Simulation summary

Task: estimate the HSE06@PBE result for trigonal ordered ZnS0.875Se0.125 in P3m1, #156.
Answer: theoretical band gap Eg 2.51 eV

Q: What does DFT-PBEsol give for chalcopyrite MgSnAs2 in I-42d?
A: The ρ is 4.410 g cm⁻³, the avg. NN distance rNN is 2.616 Å, the lattice parameter along the a axis is 6.087 Å, the unit-cell edge length c is 11.90 Å and the mean distance between the magnesium site and the 4 closest atoms is 2.616 Å.

Task: estimate the PBE+D3(BJ) result for tetragonal SnMgO2 in P4mm, #99.
Answer: average electron effective mass 0.50 m_0

Task: estimate the PBE+D4 result for rhombohedral ordered Mg0.75Zn0.25O in R-3m, #166.
Answer: average volume per atom 9.5 A^3/atom

Task: estimate the DFT-r2SCAN result for 3C-barium ruthenium trioxide (remark: doubtful).
Answer: highest spin magnetic moment among all atomic sites 1.299 Bohr magnetons

Task: estimate the DFT-PBE result for orthorhombic ordered Sn0.5Ge0.5O2 in Cmmm, #65.
Answer: average electron effective mass 0.17 m_0

Task: estimate the DFT-r2SCAN result for trigonal Ti2ReMoS8 in P3m1, #156.
Answer: electronic DOS in a window of about ±0.4 eV centered on the Fermi energy 0.307 states/eV per atom

Q: What does DFT-PBEsol give for rocksalt yttrium monoselenide in Fm-3m, #225 (pressurized to 0.5 GPa)?
A: The lattice parameter along the a axis is 5.681 Å, the ρ is 6.082 g cm⁻³, the avg. NN distance rNN is 2.841 Å, the shortest Y–neighbor distance in the first coordination shell is 2.841 Å, the first-shell Y bond distance (max.) is 2.841 Å and the dilatation ΔV/V is -0.561 %.
As measured, YSe (Fm-3m) at ambient pressure has a = 5.75 Å (diffraction).

Task: estimate the GFN1-xTB (tight binding) result for beta-elemental tin.
Answer: average volume per atom 22.2 A^3/atom
As measured, it has a volume of 27.05 Å³/atom (diffraction).

Task: estimate the PBE0@PBE result for hexagonal In2GaAlS6 in P-6m2, #187 (pressurized to 1 GPa).
Answer: theoretical band gap Eg 2.09 eV

Q: What does DFT-HSE06 give for tetragonal Ca2TiZrO6 in P4/mmm, #123?
A: The theoretical minimum direct band gap is 4.019 eV.

Q: What does DFT-PBEsol give for MnP-type platinum monogermanide in Pnma, #62 (remark: doubtful: it includes the strain energy of another functional's geometry)?
A: The ΔHf is -0.50 eV/atom.
Experiment gives it a formation enthalpy of -90.79 kJ/mol (direct synthesis calorimetry).

Task: estimate the DFT-PBE result for tetragonal YPtSn2 in P4/mmm, #123 (remark: doubtful: it includes the strain energy of another functional's geometry).
Answer: ΔHf -0.60 eV/atom

Q: What does PW91 give for Zn3P2 in Pn-3m?
A: The average volume per atom is 18.9 A^3/atom.
In experiments on Zn3P2 (P42/nmc), the volume is 18.59 Å³/atom (diffraction).

Task: estimate the DFT-PBEsol result for hexagonal dilithium peroxide (remark: without LO-TO splitting).
Answer: highest optical phonon frequency at Γ 830 cm^-1
In the lab, it shows a highest zone-centre phonon of 790 cm⁻¹ (powder, Raman).

Task: estimate the DFT-r2SCAN result for hexagonal zirconium(IV) carbide in P63mc, #186 (lattice parameters set to SnC values).
Answer: avg. NN distance rNN 2.179 Å and mean distance between the zirconium site and the 4 closest atoms 2.186 Å

Task: estimate the revPBE+D3(BJ) result for rhombohedral Sr2BN2Br in R-3m, #166 (under biaxial strain of -3% in the (0001) plane).
Answer: average electron effective mass 0.39 m_0

Q: What does DFT (LDA) give for ZrSe2 in P-3m1 (-4.5% uniaxial strain along [11-20], other dimensions held) (remark: without LO-TO splitting)?
A: The highest optical phonon frequency at Γ is 264 cm^-1.

Q: What does DFT (LDA) give for orthorhombic B4P2AsSb in Pmm2, #25?
A: The average electron effective mass is 0.30 m_0.

Task: estimate the WC result for half-Heusler ZrCoSb.
Answer: average volume per atom 18.2 A^3/atom

Q: What does LDA (VWN) give for TiIrO4 in Cmmm (+0.5% uniaxial strain along [001])?
A: The electronic DOS in a window of about ±0.2 eV centered on the Fermi energy is 0.368 states/eV per atom.

Q: What does DFT-PBE give for tetragonal Sc2PbSnO6 in P4/mmm, #123?
A: The electronic DOS in a window of about ±0.2 eV centered on the Fermi energy is 0.746 states/eV per atom.

Q: What does DFT-PBEsol give for Chevrel-phase Mo6InSe8 in R-3, #148 (under biaxial strain of +2% in the (0001) plane)?
A: The average volume per atom is 21.0 A^3/atom.

Task: estimate the revPBE result for orthorhombic HfGeSi2O8 in P2221, #17 (remark: doubtful: it includes the strain energy of another functional's geometry).
Answer: ΔHf -2.28 eV/atom